[DFT (LDA)] Cd2Zn3S4Se(11-20) (No. 160), 4.0 Å film: calculated electronic band gap = 2.31 eV
[HSE06@PBE] gamma-TeO2 (P212121), (010) surface, 10.2 Å film: calculated electronic band gap = 4.14 eV [expt.: TeO2 (P41212): optical gap = 3.69 eV (from a Tauc plot for an indirect gap, at room temperature, by diffuse reflectance, on a powder)]
[DFT-PBEsol] HfIn(010) (No. 62), 8.2 Å film: calculated electronic band gap = 0.00 eV
[HSE06@PBE] KRb3SeS4 (No. 160): calculated electronic band gap = 1.86 eV